Computed values

crystal  symmetry  case  theory  mean atomic volume [Å³ per atom]  experimental value
In5P4As  Imm2  -1.5% uniaxial strain along [010]  DFT (PBE)  26.9  -
Nb2TaN3  Amm2  -  DFT (PBE)  10.7  -
ordered In0.5Ga0.5P  Pmn2_1  -2% uniaxial deformation along [100]  MACE-MPA-0+D3(BJ) (machine-learned potential)  22.8  -
delta-molybdenum mononitride  P6_3mc  -3% uniaxial deformation along [0001]  r2SCAN+D3(BJ)-ATM  9.9  unstrained MoN (P63mc): volume 10.01 Å³/atom (diffraction)
ordered SrHf0.5Ti0.5O3  P4/mmm  under 8 GPa  DFT (PBE)  12.6  -
ZrWS2Te2  P-6m2  -  rVV10  24.5  -
AlPtMo3Nb3  Pmm2  -  vdW-DF-C09  16.1  -
GdZrBi4  Pnnm  -  PBE+U  29.8  -